{"compound": "InSc2N3 (001) surface", "space_group": "Cmcm, #63", "system": "4.5 Å thick film", "method": "DFT-HSE06", "calculated smallest direct gap [eV]": 2.507}
{"compound": "Zn5SeTe4 (100) surface", "space_group": "I-4m2, #119", "system": "6.4 Å thick film", "method": "vdW-DF2", "calculated smallest direct gap [eV]": 1.286}
{"compound": "SnFr2I4", "system": "thin (100)-oriented layer, ≈12-Å-thick layer with the outermost I substituted by Cl, indices in the ordered crystal's lattice basis", "method": "DFT-HSE06", "calculated smallest direct gap [eV]": 2.199}
{"compound": "Sn2HfSe6", "space_group": "P-31m, #162", "method": "HSE12s", "calculated smallest direct gap [eV]": 1.294}
{"compound": "Pt3TeS5", "space_group": "Cm, #8", "method": "HSE06+D3(BJ)", "remark": "doubtful", "calculated smallest direct gap [eV]": 0.341}
{"compound": "HfZnN2 (11-20) surface", "space_group": "P3m1, #156", "system": "8.1 Å thick film", "method": "DFT-HSE06", "calculated smallest direct gap [eV]": 3.038}
{"compound": "ZrS2", "system": "thin (001)-oriented layer, ~13 Å thick, outermost S replaced by Te", "method": "DFT-HSE06", "remark": "doubtful: the gap is so narrow that the bands may be crossed or inverted", "calculated smallest direct gap [eV]": 0.469}
{"compound": "InSnAuSe3 (110) surface", "space_group": "Cmcm, #63", "system": "11.5 Å thick film", "method": "r2SCAN+D3(BJ)-ATM", "calculated smallest direct gap [eV]": 0.731}
{"compound": "ZnBaO2 (010) surface", "space_group": "Pna21, #33", "system": "3.7 Å thick film", "method": "DFT-HSE06", "calculated smallest direct gap [eV]": 3.383}
{"compound": "RbSb2 (110) surface", "space_group": "C2/m, #12", "system": "4.0 Å thick film", "method": "DFT-HSE06", "remark": "doubtful: the k-mesh, or the interpolation on it, may be too coarse", "calculated smallest direct gap [eV]": 0.160}
{"compound": "Ba2OHI", "space_group": "C2/m, #12", "method": "DFT-r2SCAN", "calculated smallest direct gap [eV]": 3.730}
{"compound": "In5PAs4", "space_group": "Imm2", "method": "evGW0@r2SCAN", "calculated smallest direct gap [eV]": 0.548}
{"compound": "Pb4CdTe5", "space_group": "C2/m", "method": "r2SCAN-L", "calculated smallest direct gap [eV]": 1.087}
{"compound": "RbCa2Cl5", "space_group": "Immm", "system": "(100) surface, 6.3 Å film", "method": "DFT-r2SCAN", "calculated smallest direct gap [eV]": 4.672}
{"compound": "In3AsS3 (010) surface", "space_group": "Cm, #8", "system": "4.0 Å thick film", "method": "rMS-RPBEl", "calculated smallest direct gap [eV]": 1.770}
{"compound": "Al4ZnAs4Se (11-20) surface", "space_group": "R3m, #160", "system": "6.0 Å thick film", "method": "sX-LDA", "calculated smallest direct gap [eV]": 0.770}
{"compound": "NbYO4", "space_group": "P2/c, #13", "method": "HSEsol", "calculated smallest direct gap [eV]": 5.375, "measured": "NbYO4 (C2/c): band gap 4.4 eV (transmittance)"}
{"compound": "Bi2SO6 (001) surface", "space_group": "C2/c, #15", "system": "3.9 Å thick film", "method": "DFT-r2SCAN", "calculated smallest direct gap [eV]": 4.213}
{"compound": "Rb4CsI5", "space_group": "Immm, #71", "method": "DFT-PBEsol", "calculated smallest direct gap [eV]": 3.798}
{"compound": "HgB2C8N8", "space_group": "P-3m1, #164", "method": "mTASK", "calculated smallest direct gap [eV]": 5.791}
{"compound": "Pb4O2SBr2", "space_group": "C2/m, #12", "system": "2D sheet, thickness 1 layer", "method": "rVV10", "calculated smallest direct gap [eV]": 1.992}
{"compound": "ZnSnO2", "space_group": "P-1, #2", "method": "HISS", "calculated smallest direct gap [eV]": 2.968}
{"compound": "Sr2SeBr2", "space_group": "R-3m", "system": "sheet, 2 layers", "method": "DFT-r2SCAN", "calculated smallest direct gap [eV]": 4.331}
{"compound": "Hg2Mg3Se5", "space_group": "I-4m2, #119", "method": "DFT-HSE06", "calculated smallest direct gap [eV]": 1.414}